La3Ru8B6 (Fmmm): calculated and measured properties

Band gap
- calculated, BLYP: 0.00 eV
- calculated, DFT (PBEsol): 0.00 eV
- calculated, DFT (PBE): 0.00 eV
- calculated, r2SCAN meta-GGA: 0.00 eV
- expt.: 0 eV (a metal, no gap)

Debye temperature
- calculated, r2SCAN meta-GGA: 397 K
- expt.: 307 K (Ca3Rh8B6-type orthorhombic, ceramic, calorimetric, heat capacity)